Calculations on TaVMoSi6 (P2) (+1.2% isotropic strain within the (001) plane) with PBEsol yield an electronic density of states near the Fermi level (within about 0.2 eV) of 0.431 states/eV per atom.
With PBEsol, we obtain for MgZn2O3 (P-3m1) (+4.5% biaxial strain in the (0001) plane) a calculated minimum direct band gap of 1.585 eV. In the lab, MgZn2O3 (alloy, P63mc) shows a band gap of 3.99 eV (film, optical transmission).
Calculations on CoAl (R-3m) (+2% isotropic strain within the (0001) plane) with PBEsol yield a strain perpendicular to the (0001) plane of -1.101 %.
Calculations on zinc-blende ZnTe (-1% isotropic strain within the (001) plane) with HSE06@PBE yield a calculated minimum direct band gap of 1.929 eV. Experiment gives unstrained ZnTe (F-43m) a band gap of 2.26 eV (bulk).
Calculations on BiVO4 (Cmmm) with PET-OMAD-S (machine-learned potential) yield a lowest zone-center optical phonon frequency (negative if imaginary) of -377.2 cm^-1.
With SevenNet-0 (machine-learned potential), we obtain for Zr2WHfSi4 (Pm) an enthalpy of formation of -0.71 eV atom⁻¹.
With HSE06, we obtain for a two-dimensional (2D) nanosheet of ZnBi2Te4 a calculated minimum direct band gap of 1.597 eV.
Calculations on LaScO3 (C2/m) (at 12 GPa) with PBE (remark: doubtful) yield a hole conductivity effective mass (directional harmonic mean) of 2.442 m₀.
With MACE-MPA-0 (machine-learned potential), we obtain for BaTiNi2Sb2 (R3m) ([0001] axis strained by +2%, remaining dimensions unchanged) a ΔE vs. the undeformed cell of 2.700 meV per atom and a tension-positive uniaxial stress of 1.815 GPa.
Calculations on Sr2BiTaO6 (Pmm2) (at 4 GPa) with PBEsol yield a maximum first-shell bond length around strontium of 3.029 Å and a volume change of -5.579 %.
Calculations on RhCo4Ni (Cm) with PW91 yield an electronic density of states near the Fermi level (within about 0.2 eV) of 0.972 states/eV per atom, a spin polarization ratio near the Fermi energy of -55.76 % and a maximum local spin moment of 1.743 Bohr magnetons.
Calculations on Ir2ClBr5 (Amm2) with PBE+D3(BJ) yield a hole conductivity effective mass (directional harmonic mean) of 2.836 m₀.